Task: estimate the r2SCAN result for tetragonal VAu3O4 [#121].
Answer: E_form -0.70 eV/atom

Q: What does rev-vdW-DF2 give for Ti2Ta2Se7Te [Pm] (on the lattice of Hf2Ta2Se7Te)?
A: The density of states within about 0.4 eV of the Fermi energy is 0.510 states/eV per atom.

Q: What does r2SCAN give for monoclinic Bi4PtNi3Ti3 [#8]?
A: The effective mass of electrons is 0.63 m0.

Q: What does MS2 give for trigonal Mn2SrTe3 [#164] (remark: not the ground state)?
A: The magnetization M is 1.66 μ_B/atom.

Task: estimate the r2SCAN-L result for orthorhombic GaIn2SbN4 [#38].
Answer: average volume per atom 14.9 Å^3/atom

Q: What does r2SCAN give for Nb3Ru [Pm-3n]?
A: The lattice constant a is 5.141 Å, the D_calc is 9.281 g/cc, the mean NN distance is 2.647 Å, the smallest first-neighbour distance of niobium is 2.571 Å and the longest Nb bond length in the first coordination shell is 3.148 Å.

Q: What does HSE06 give for tetragonal calcium titanate [#127]?
A: The calculated E_gap is 3.42 eV.
As measured, CaTiO3 (orthorhombic perovskite, Pnma) has a band gap of 3.5 eV.

Q: What does r2SCAN give for orthorhombic VPSe [#71] (under biaxial strain of +2.25% in the (001) plane)?
A: The density of states within about 0.2 eV of the Fermi energy is 0.333 states/eV per atom, the spin polarization near EF is 57.99 %, the largest atomic spin magnetic moment is 0.988 Bohr magnetons, the ΔE vs. the undeformed cell is 10.25 meV atom⁻¹ and the mean in-plane stress σ∥ (positive = tensile) is 4.745 GPa.

Task: estimate the rVV10 result for orthorhombic carbon disulfide [#60].
Answer: average volume per atom 25.1 Å^3/atom

Task: estimate the HSE06 result for trigonal IrAgS2 [#164] (at the lattice parameters of NaIrS2).
Answer: calculated E_gap 1.35 eV

Task: estimate the r2SCAN result for monoclinic AgAuBa [#12] (-2.25% uniaxial strain parallel to [100]).
Answer: lattice constant a 11.66 Å, unit cell dimension b 4.901 Å, c lattice constant 8.321 Å, D_calc 8.588 g/cc, mean NN distance 2.989 Å and smallest first-neighbour distance of gold 2.801 Å

Task: estimate the r2SCAN result for Ba3FeSn2O9 [P-3m1] (-0.8% uniaxial strain along [11-20]).
Answer: density of states within about 0.4 eV of the Fermi energy 0.106 states/eV per atom, spin polarization near EF 84.30 %, largest atomic spin magnetic moment 3.510 Bohr magnetons, ΔE vs. the undeformed cell 0.602 meV atom⁻¹ and applied uniaxial stress (σ > 0 for tension) -1.600 GPa

Q: What does PET-OMAD-S (machine-learned potential) give for orthorhombic ordered Hg0.75Cd0.25S [#38]?
A: The G_VRH is 14.98 GPa, the Hill-averaged Young's modulus is 41.43 GPa, the Poisson's ratio (Voigt–Reuss–Hill average) is 0.383, the longitudinal acoustic velocity (polycrystalline average) is 3.369 km s⁻¹, the aggregate shear-wave velocity VS is 1.469 km s⁻¹ and the Debye temperature ΘD from the average sound velocity is 168.5 K.

Task: estimate the PBEsol result for rhombohedral Sn2RbKO3 [#166].
Answer: calculated E_gap 0.89 eV

Task: estimate the LDA result for D03-ordered triiron aluminide (-3.6% uniaxial strain parallel to [111]).
Answer: density of states within about 0.2 eV of the Fermi energy 1.206 states/eV per atom, mean magnitude of the group velocity on the Fermi surface 1.516 10⁵ m/s, spin polarization near EF 53.20 % and largest atomic spin magnetic moment 2.097 Bohr magnetons
In experiments on unstrained Fe3Al (ordered bcc, Fm-3m), the ordered moment is 2.14 μB (for Fe, Fe site with eight Fe neighbours).

Task: estimate the LDA result for monoclinic PbMn16Ge [#12].
Answer: calculated E_gap 0.00 eV